First-principles data

| Formula | Space group | Case | Functional | Remark | Result | measured |
|---|---|---|---|---|---|---|
| triclinic copper manganese oxide (CuMnO₂) | P1̄, #2 | - | DFT-PBE | - | highest spin moment of any atom 3.439 μB | ordered moment 3.05 μB (triclinic, magnetically ordered, powder, for Mn, earlier neutron diffraction) |
| monoclinic Hg₂Se₃TeZn₂ | Pm, #6 | - | DFT-PBE | - | theoretical energy band gap 0.00 eV | - |
| anatase-type stannic oxide | - | - | DFT-PBE | without LO-TO splitting | maximum zone-center phonon frequency (no LO-TO splitting) 704 cm⁻¹ | SnO2 (rutile (cassiterite), P42/mnm): highest zone-centre phonon 773 cm⁻¹ (Raman) |
| trigonal niobium hafnium sulfide (NbHfS₄) | P3̄m1, #164 | - | DFT (LDA) | - | theoretical energy band gap 0.00 eV | - |
| Ba2ZrPbO6 | Fm-3m | -3% biaxial strain in the (001) plane | DFT-PBE | - | density 7.379 g cm⁻³; mean distance to the closest neighbouring atom 2.245 Å; distance from oxygen to the closest atom in its first coordination shell 2.042 Å; largest O–ligand distance in the first coordination shell 2.242 Å; strain perpendicular to the (001) plane 2.105 % | - |
| rhombohedral zirconium niobium tungsten carbide (Zr₂Nb₂WC₅) | R3̄m, #166 | - | PET-OMat-S (machine-learned potential) | - | lowest optical-branch frequency at the BZ center (negative for an imaginary mode) 59.52 cm⁻¹ | - |
| Pb2Sn2Se2TeS | P4/mmm | - | DFT-PBE | - | theoretical energy band gap 0.00 eV | - |
| monoclinic MoSeTe | Pm, #6 | +0.5% uniaxial deformation along [001] | rev-vdW-DF2 | - | largest Se–ligand distance in the first coordination shell 2.562 Å; mean transverse strain ε_trans -0.035 % | - |
| brookite (titania) | - | - | DFT-PBEsol | - | formation energy -3.16 eV atom⁻¹ | formation enthalpy -941.8 kJ/mol (brookite, 298 K) |
| Pb6ZnSe7 | R-3m | - | GFN1-xTB (tight binding) | - | elastic stiffness constant C44 12.77 GPa | - |
| rhombohedral indium aluminum nitride (InAlN₂) | R3m, #160 | - | TPSS | - | mean atomic volume 13.1 Å³/atom | - |
| monoclinic titanium molybdenum germanide (Ti₃Mo₃Ge₅) | Cm, #8 | - | PET-OMAD-S (machine-learned potential) | without LO-TO splitting | maximum zone-center phonon frequency (no LO-TO splitting) 332 cm⁻¹ | - |
| SrRuO3 | Imma | - | DFT-PBE | - | net magnetic moment μ 0.38 μB/atom | SrRuO3 (orthorhombic): saturation moment per atom 0.28 μB (low temperature) |
| PdAgCu2 | P4/mmm | -0.75% biaxial strain in the (001) plane | EAM (force field) | - | mean atomic volume 14.1 Å³/atom | - |
| 27R-carborundum | - | -0.8% uniaxial deformation along [11̄00] | DFT-PBEsol | - | mean atomic volume 10.3 Å³/atom | unstrained SiC (27-layer polytype, R3m): volume 10.34 Å³/atom (diffraction) |
| Au4Zn | R-3m | +1.2% biaxial strain in the (0001) plane | DFT-PBE | - | strain perpendicular to the (0001) plane -1.508 % | - |
| CuAu-ordered AsGa₂P | - | - | DFT-PBE | - | mean atomic volume 22.6 Å³/atom | - |
| orthorhombic Hg₂TeO₃ (mercurous tellurite) | Pma2, #28 | at p = 1 GPa | r²SCAN+D3(BJ) | - | theoretical energy band gap 2.14 eV | - |
| rhombohedral MgSSeSn | R3m, #160 | constrained to the MgPbSSe lattice | PW91 | - | theoretical minimum direct energy gap 0.723 eV | - |
| cubic vanadium cobalt silicide (VCoSi) | F4̄3m, #216 | - | DFT-PBE | - | hole effective mass (harmonic mean over directions) 0.718 m_e; GH 105.4 GPa; Hill-averaged Young's modulus 267.3 GPa; elastic stiffness constant C11 319.8 GPa; elastic stiffness constant C12 128.8 GPa | - |
| monoclinic tin platinum selenide (SnPtSe₄) | C2/m, #12 | +2.4% isotropic strain within the (100) plane | r²SCAN+D3(BJ)-ATM | - | DOS near EF (about ±0.2 eV) 0.148 states/eV per atom | - |
| tetragonal zirconium titanium niobium nitride (ZrTi₃Nb₂N₆) | P4/mmm, #123 | - | DFT-r2SCAN | - | DOS near EF (about ±0.4 eV) 0.430 states/eV per atom | - |
| monoclinic cesium rubidium nickel fluoride (Cs₂RbNiF₆) | C2/m, #12 | - | DFT-r2SCAN | - | net magnetic moment μ 0.10 μB/atom | - |
| FeAlO3 | R32 | at 4 GPa | HSE03 | - | theoretical minimum direct energy gap 3.642 eV; highest spin moment of any atom 3.911 μB | - |